Calculated properties

compound & symmetry & case & observed & functional & Poisson's ratio (Hill average) & longitudinal speed of sound in a polycrystal [km/s] & transverse speed of sound in a polycrystal [km/s] & elastic Debye temperature [K] \\
\hline
rocksalt MgSe & Fm$\bar{3}$m, No. 225 & - & - & revPBE & 0.221 & 5.228 & 3.127 & 371.3 \\
B2 AlRu & Pm$\bar{3}$m, No. 221 & - & Poisson's ratio 0.28 (polycrystal, experimental column of Table 8) & PBEsol & 0.276 & 6.829 & 3.797 & 533.0 \\
AlLi$_{2}$Zn & F$\bar{4}$3m, No. 216 & m/n superlattice, m = 1, n = 1 & - & r²SCAN & 0.168 & 5.925 & 3.741 & 500.1 \\
A15 CoV$_{3}$ & - & - & - & PBEsol & 0.280 & 7.337 & 4.059 & 587.0 \\
villiaumite (FNa) & - & - & Poisson's ratio 0.236 (NaCl structure, polycrystal, 298 K, Voigt-Reuss-Hill average of single-crystal constants, from single-crystal elastic constants), longitudinal speed of sound 5.66 km/s (rock salt, polycrystal), transverse speed of sound 3.323 km/s (NaCl structure, polycrystal, derived from elastic constants and density, VRH average), Debye temperature 474.5 K (NaCl structure, from elastic constants, zero pressure) & PBE & 0.231 & 5.622 & 3.323 & 464.7 \\
rocksalt BaS & Fm$\bar{3}$m, No. 225 & - & - & PBEsol & 0.265 & 4.282 & 2.422 & 253.3 \\
zincblende SZn & - & - & Poisson's ratio 0.32 (295 K, Voigt-Reuss-Hill average of measured elastic constants), longitudinal speed of sound 5.51 km/s (β), transverse speed of sound 2.776 km/s (295 K, Voigt-Reuss-Hill average of measured elastic constants), Debye temperature 330 K (cubic) & PBEsol & 0.313 & 5.479 & 2.859 & 356.0 \\
vacancy-ordered double perovskite Cl$_{6}$PtRb$_{2}$ & - & - & - & r²SCAN & 0.259 & 2.687 & 1.532 & 167.9 \\
Li2CuSb & F-43m & - & - & LDA & 0.230 & 4.752 & 2.816 & 377.5 \\
rocksalt SSr & - & (001) biaxial strain, ε = +3.6% & - & PBEsol & 0.199 & 4.778 & 2.928 & 316.1 \\
AlSb & F$\bar{4}$3m, No. 216 & uniaxial [111] strain of +1.5% & unstrained AlSb (F-43m): Poisson's ratio 0.268 (isotropic average of measured elastic constants), longitudinal speed of sound 4.85 km/s (298 K), transverse speed of sound 2.84 km/s, Debye temperature 292 K (referred to 0 K) & PBEsol & 0.263 & 4.641 & 2.632 & 282.3 \\
B2 OsTi & - & - & - & PBEsol & 0.276 & 5.787 & 3.220 & 439.5 \\
bcc Cr & - & - & Poisson's ratio 0.21 (293 K), longitudinal speed of sound 6.65 km/s (polycrystal, 293 K), transverse speed of sound 4.005 km/s (polycrystal, 293 K), Debye temperature 630 K (calorimetric, low-temperature limit) & PBEsol & 0.297 & 7.709 & 4.143 & 616.9 \\
rocksalt BaO & Fm$\bar{3}$m, No. 225 & - & Poisson's ratio 0.297 (rock salt, 298 K, adiabatic, Hill average of single-crystal constants, ultrasonic pulse), longitudinal speed of sound 4.489 km/s (rock salt, 280 K, adiabatic, Hill average of single-crystal constants, ultrasonic pulse), transverse speed of sound 2.476 km/s (rock salt, 296 K, adiabatic, Hill average of single-crystal constants, ultrasonic pulse), Debye temperature 291.6 K (rock salt, 298 K, from elastic constants, Hill average of single-crystal constants) & PBEsol & 0.293 & 4.572 & 2.476 & 299.7 \\
HLi & Fm$\bar{3}$m, No. 225 & - & Poisson's ratio 0.106 (isotropic average of measured elastic constants), longitudinal speed of sound 10.05 km/s (polycrystal, 298 K, 7Li isotope, ultrasound), transverse speed of sound 6.7 km/s (polycrystal, 298 K, 7Li isotope, shock waves), Debye temperature 1135 K (from elastic constants, from ultrasonic elastic constants) & PBE & 0.076 & 10.67 & 7.227 & 1174 \\
Cu$_{3}$SbTe$_{4}$ & P$\bar{4}$3m, No. 215 & - & - & LDA & 0.330 & 3.479 & 1.751 & 205.5 \\